DFT results

ordered Hf$_{0.75}$Ti$_{0.25}$SiO$_{4}$ in P-4m2 by HSE06 -> net spin moment 0.00 μ_B/atom
InGa$_{2}$N$_{3}$ in Cc by r²SCANh -> net spin moment 0.00 μ_B/atom
BiCu2BS4 in P3121 by r2SCAN -> net spin moment 0.00 μ_B/atom
PtTe$_{8}$ in Fmmm by r²SCAN+rVV10 -> net spin moment 0.00 μ_B/atom
Ruddlesden–Popper Sr$_{3}$V$_{2}$O$_{7}$ by r2SCAN (remark: the magnetic order is undecided) -> net spin moment 0.17 μ_B/atom
TlAgS in Pbca by r2SCAN -> net spin moment 0.00 μ_B/atom
Y$_{4}$BiTe$_{3}$ in Pm-3m by PBEsol -> net spin moment 0.00 μ_B/atom
Co$_{3}$Ru in P-6m2 by r2SCAN -> net spin moment 0.00 μ_B/atom
WB$_{6}$O$_{12}$ in R-3 by r2SCAN -> net spin moment 0.00 μ_B/atom
CsCuSe$_{4}$ in P2$_{1}$2$_{1}$2$_{1}$ by r²SCAN+rVV10 -> net spin moment 0.00 μ_B/atom
AlGe in Pmma by r2SCAN -> net spin moment 0.00 μ_B/atom
Cu$_{4}$MgNb$_{2}$Te$_{8}$ in I-4m2 by r2SCAN -> net spin moment 0.00 μ_B/atom
GdTiO$_{3}$ in Pnma by r2SCAN -> net spin moment 1.20 μ_B/atom [experiment: saturation moment per atom = 1.216 μB (single crystal, 5 K, vibrating-sample magnetometry at 9 T)]
LiPd$_{2}$Ga in P6$_{3}$/mmc by r2SCAN -> net spin moment 0.00 μ_B/atom
Mo$_{4}$RuSi$_{3}$ in I4/mcm by r2SCAN -> net spin moment 0.13 μ_B/atom
Ir$_{2}$Si$_{3}$Te$_{3}$ in R-3 by r2SCAN -> net spin moment 0.00 μ_B/atom
TiO2 in P2/m by r2SCAN -> net spin moment 0.00 μ_B/atom
BiTa3S6 in P6322 by r2SCAN -> net spin moment 0.00 μ_B/atom
Mg3WON3 in Pm-3m by r2SCAN -> net spin moment 0.00 μ_B/atom
MgFe$_{2}$PdO$_{6}$ in Pna2$_{1}$ by r²SCAN+U -> net spin moment 0.00 μ_B/atom
Fe$_{3}$Ga$_{2}$Si$_{3}$ in P-1 by r2SCAN (remark: the magnetic order is undecided) -> net spin moment 0.00 μ_B/atom
TiV$_{2}$O$_{7}$ in Pa-3 by r²SCAN+U+rVV10 -> net spin moment 0.00 μ_B/atom
Dy6TmS8 in Fm-3m by r2SCAN (remark: 4f moments left out) -> net spin moment 0.00 μ_B/atom
ThCu$_{2}$P$_{2}$ in P-3m1 by LAK -> net spin moment 0.00 μ_B/atom
dimolybdenum trioxide (Mo$_{2}$O$_{3}$) in Ia-3 by r²SCAN+U -> net spin moment 0.00 μ_B/atom
LaTa$_{2}$O$_{5}$N in P4/mmm by r2SCAN -> net spin moment 0.00 μ_B/atom
CoSbSe in P2$_{1}$3 by r2SCAN -> net spin moment 0.00 μ_B/atom
Nb3Ge in P42/n by r2SCAN -> net spin moment 0.00 μ_B/atom
TbVB$_{4}$ in Pbam by r2SCAN (remark: 4f moments left out) -> net spin moment 0.00 μ_B/atom
Rb$_{10}$Ca$_{2}$O$_{7}$ in P1 by r2SCAN -> net spin moment 0.00 μ_B/atom
Hf$_{2}$ZrB$_{4}$C in R-3m by r2SCAN -> net spin moment 0.00 μ_B/atom
Sr$_{3}$LaO$_{4}$ in P4/mmm by r2SCAN -> net spin moment 0.00 μ_B/atom